HSE06@PBE predicts that KAsGeO (R3m) has a calculated band-gap energy of 1.35 eV.

r²SCAN+D3(BJ) predicts that Zn5Se4Te (Imm2) has a calculated band-gap energy of 1.54 eV.

GW (G₀W₀@PBE) predicts that Ga1 In1 N2 (No. 115) has a calculated band-gap energy of 0.71 eV. Experiment gives In0.5Ga0.5N (alloy, wurtzite, P63mc) a band gap of 1.75 eV (film, 295 K, optical absorption).

PBEsol gives Cu1 Na1 S4 Y2 (No. 63) (+1.5% uniaxial strain along [001], other dimensions held) a calculated band-gap energy of 0.85 eV.

GLLB-SC predicts that CdHfO3 (cadmium hafnate) (No. 12) has a calculated band-gap energy of 4.75 eV.

LDA gives As2 I3 P5 (No. 8) a calculated band-gap energy of 0.00 eV.

PBE0 gives Mo2 S3 Se1 (No. 156) a calculated band-gap energy of 1.91 eV. Measurements on Mo2 S3 Se1 (alloy, P63/mmc) find an optical gap of 1.79 eV (1 layer, photoluminescence).

PBE0@PBE gives Ge1 Si1 (No. 12) a calculated band-gap energy of 1.66 eV. In the lab, Si0.5Ge0.5 (alloy, amorphous) shows an optical gap of 1.45 eV (film, hydrogenated a-Si,Ge:H, about 50 at.% Ge, glow discharge, Tauc plot).